Simulation summary

DFT-PBE gives TiWO₅ in Pmma, orthorhombic a calculated VBM–CBM gap of 0.35 eV. DFT-r2SCAN predicts that ordered Hf₀.₂₅Zr₀.₂₅Ti₀.₅S₂ in P3m1, trigonal (+1.5% biaxial strain in the (0001) plane) has a calculated VBM–CBM gap of 0.31 eV. DFT-PBEsol gives Pb₃S₂Se in P3̄m1, trigonal (+1.5% uniaxial strain along [11-20], other dimensions held) a calculated VBM–CBM gap of 0.18 eV. r2SCAN+rVV10 gives ZrSnS₄ in P3̄m1, trigonal a calculated VBM–CBM gap of 1.23 eV. DFT-PBE gives ε-iron monosilicide in P2₁3, cubic (-3% uniaxial strain along [001]) (remark: doubtful: the gap is so narrow that the bands may be crossed or inverted) a calculated VBM–CBM gap of 0.09 eV. When unstrained FeSi (P213) is measured, the band gap is 0.06 eV (electrical transport). DFT-r2SCAN predicts that Co₂NiIn in I4/mmm, tetragonal (+2.4% biaxial strain in the (001) plane, other dimensions held) has a calculated VBM–CBM gap of 0.00 eV. DFT-PBE gives ordered Sr₀.₅Ca₀.₅SnO₃ in Fm3̄m, cubic a calculated VBM–CBM gap of 1.59 eV. DFT-r2SCAN predicts that t-tellurium (+2% biaxial strain in the (0001) plane) has a calculated VBM–CBM gap of 0.66 eV. Experiment gives unstrained Te (hexagonal, P3121) a band gap of 0.33 eV. GW (G₀W₀@PBE) predicts that hydrogen in Cmce, orthorhombic has a calculated VBM–CBM gap of 14.97 eV. When H2 (solid, P63/mmc) is measured, the band gap is 15.0 eV (solid molecular hydrogen). HSE06@PBE gives Pb₃Hf₂SnO₉ in P3m1, trigonal a calculated VBM–CBM gap of 4.16 eV. DFT (LDA) predicts that ordered NiGe₀.₅Si₀.₅ in P2₁, monoclinic (-2.4% biaxial strain in the (001) plane) has a calculated VBM–CBM gap of 0.00 eV. r2SCAN+rVV10 predicts that LaCd in Pm3̄m, cubic (on the lattice of LaZn) has a calculated VBM–CBM gap of 0.00 eV. DFT-PBE predicts that Ge3Si in P3m1 (+1.2% uniaxial strain along [11-20]) has a calculated VBM–CBM gap of 0.00 eV. r2SCANh gives ordered Al₀.₅InGa₀.₅O₃ in R3, rhombohedral a calculated VBM–CBM gap of 3.92 eV. DFT-PBEsol predicts that HfZr₂MoSi₄ in Pmmm, orthorhombic (at 10 GPa) has a calculated VBM–CBM gap of 0.00 eV. LDA (VWN) predicts that FePI in Pmn2₁, orthorhombic has a calculated VBM–CBM gap of 0.31 eV.